DFT results

DFT (PBEsol) gives NbSiAs in P4/nmm a volume of 16 Å³ per atom. In the lab, it shows a volume of 16.04 Å³/atom (diffraction).

DFT (PBEsol) predicts that the neutral P self-interstitial (Pᵢ) in Al₅PAs₄ in R3m (30-atom supercell, referenced to the pure elements) (remark: doubtful: it includes the strain energy of another functional's geometry) has a formation energy of 2.3 eV.

DFT (r2SCAN) gives SnGe₂CSi₈ in C2 (remark: doubtful: the gap is so narrow that the bands may be crossed or inverted) a calculated band gap of 0.1 eV.

HSEsol predicts that SnSiO₄ (100) in I4̄ (d_slab = 13.1 Å) has an electron affinity of 5.1 eV.

DFT (PBEsol) predicts that Ga₂AlSb₃ in Imm2 has a lattice constant a of 4.342 Å, a lattice constant b of 13.01 Å, a lattice constant c of 6.122 Å, a density of 5.106 g/cm³, a mean distance to the nearest neighbour of 2.650 Å and a shortest distance between two atoms of 2.646 Å.

DFT (PBE) predicts that a Ni dopant on a vanadium site (Ni_V) in V₂HfMoO₈ in Cmmm (on 1 of 4 sublattice sites) (remark: doubtful) has a density of states within about 0.4 eV of the Fermi level of 0.531 states/eV per atom and a net spin moment of the cell of 4.308 μB.

DFT (PBEsol) predicts that CsCl-type thallium iodide (110) in Pm3̄m (d_slab = 8.9 Å) has an ionization energy of 5.4 eV. Measurements on TlI (Cmcm) find an ionisation energy of 5.6 eV (p-type).

PBE+D3(BJ) predicts that a neutral S vacancy (site 2 of 4) in NbW2MoS8 in P-6m2 (36-atom cell) has a mean outward shift of the defect site's first shell of neighbours of 0.058 Å and a largest shift of a host atom of 0.067 Å.

vdW-DF-C09 predicts that YTi2Ga4 in I4/mmm has a density of states within about 0.4 eV of the Fermi level of 0.787 states/eV per atom.

DFT (r2SCAN) gives a 2D sheet of WMoS₂Te₂ in Cm (layer count 2) (remark: doubtful) a work function of 5.9 eV.

PBE+D3(BJ) predicts that the (010) surface of Sb2Te3 in Immm (6.3 Å film) (remark: doubtful) has a density of states within about 0.2 eV of the Fermi level of 0.547 states/eV per atom.

hybrid DFT (HSE06) predicts that Ge₃Sb₂SeS₂Te₃ in Cm (remark: doubtful: it includes the strain energy of another functional's geometry) has an energy of mixing from Ge3Sb2Se3Te3 and Ge3Sb2S3Te3 in the Cm structure of -3.108 meV/atom.

HSE06@PBE gives the (110) surface of GeSi3 in Pmn21 (10.4 Å film, hydrogen-capped) an ionization energy of 5.3 eV.

DFT (PBEsol) gives SiGeO₄ in P6₃ a highest zone-centre vibration of the computed cell of 1165 cm⁻¹.

rSCAN predicts that a sheet of Ti2N2ClBr in R3m (2 layers) (remark: doubtful) has an ionization energy of 5.9 eV.

r2SCAN+rVV10 predicts that Sn₂GeSi (010) in Cm (d_slab = 8.2 Å) has a work function of 4.4 eV.

DFT (PBE) predicts that iron diantimonide (001) in Pnnm (d_slab = 4.7 Å) (remark: doubtful) has a work function of 4.1 eV.

HSEsol gives MgZnO₂ (112̄0) in R3m (d_slab = 6.5 Å) a calculated smallest direct gap of 3.659 eV. In experiments on MgZnO2 (alloy, P63mc), the band gap is 4.5 eV (film).

PBE+D3(BJ) gives a 2D sheet of Sb₃GaSe₂Te₄ in Cm (layer count 1) (remark: doubtful) an electron affinity of 4.5 eV.

HSEsol predicts that indium nitride (110) in F4̄3m (d_slab = 3.6 Å) has an electron affinity of 4.2 eV. As measured, InN (P63mc) has an electron affinity of 5.7 eV.

DFT (r2SCAN) gives PbSiGe₂ in P4̄m2 a calculated band gap of 0.0 eV.

DFT (LDA) predicts that the neutral Tl self-interstitial (Tlᵢ) in PtTl₂ in I4/mcm (24-atom supercell) has a density of states within about 0.4 eV of the Fermi level of 0.434 states/eV per atom.

PBE+D3(BJ) gives a 2D sheet of Pt₄SSe₇ in Pm (layer count 2) a mean distance to the nearest neighbour of 2.480 Å, a height between the outermost atoms of 7.641 Å and a mean spacing of the layers of 4.974 Å.

HSE06@PBE gives O substituting for N (site 1 of 4) in Ge3Si3N8 in C2 (6.25% O) a calculated gap between filled and empty levels of 1.125 eV and a largest spin moment on one atom of 0.213 μB.